With rev-vdW-DF2, we obtain for the calcium lanthanum indium nitride Ca₂LaInN (P4/mmm) a calculated Eg of 0.00 eV.
Calculations on CsH₂I (Pmmn) (+1.6% (001) biaxial strain) with mBEEF yield a volume per atom of 34.0 Å³ per atom.
Calculations on rock-salt InN (Fm-3m) (+1% uniaxial strain along [111], other dimensions held) with GFN1-xTB (tight binding) yield a total energy per atom referenced to zero strain of 0.994 meV/atom and an applied uniaxial stress (σ > 0 for tension) of 1.860 GPa.
Calculations on Ag2CuAl3 (P-3m1) (on the lattice of Pd2CuAl3) with DFT (r2SCAN) yield a calculated Eg of 0.00 eV.
With HSE06+D3(BJ), we obtain for indium(II) telluride (R3̄m) a calculated Eg of 0.91 eV. In the lab, InTe (tetragonal TlSe-type, I4/mcm) shows a band gap of 0.4 eV (77 K, scanning tunnelling spectroscopy).
With DFT (r2SCAN), we obtain for the lithium ruthenium fluoride LiRuF₆ (R3̄) (remark: doubtful) a lattice parameter a of 5.027 Å and a mean distance between the lithium site and the 6 closest atoms of 2.011 Å. Experiment gives it a = 5.074, c = 13.524 Å (299 K, synchrotron powder XRD).
Calculations on the barium strontium bismuth oxide BaSr₃Bi₂O (Immm) with DFT (r2SCAN) yield a formation enthalpy of -1.65 eV per atom.
Calculations on rock-salt strontium monoxide with hybrid DFT (HSE06) yield a calculated direct band gap of 4.863 eV. When SrO (Fm-3m) is measured, the smallest direct gap is 5.79 eV (NaCl structure, 2 K, at X).
Calculations on the Zr-Fe-Al compound Zr₂Fe₂Al (Immm) with DFT-LDA (remark: doubtful: it includes the strain energy of another functional's geometry) yield a formation enthalpy of -0.41 eV per atom.
With TM, we obtain for the calcium gallium oxide Ca₄Ga₆O₁₃ (I4̄3m) a formation enthalpy of -2.28 eV per atom.
With vdW-DF-cx, we obtain for CHf₂NZr (R3m) (remark: doubtful: it includes the strain energy of another functional's geometry) a formation enthalpy of -1.34 eV per atom.
Calculations on B₂PSb (R3m) (-1% uniaxial deformation along [112̄0]) with DFT (r2SCAN) yield a calculated Eg of 0.30 eV.